NaFe2Mo3O12 (P-1): calculated and measured properties

### Volume
| source | value | notes |
|---|---|---|
| experiment | 14.33 Å³/atom | 293 K, diffraction |
| experiment | 14.37 Å³/atom | 293 K, diffraction |
| r2SCAN+U | 14.48 Å³/atom | calculated |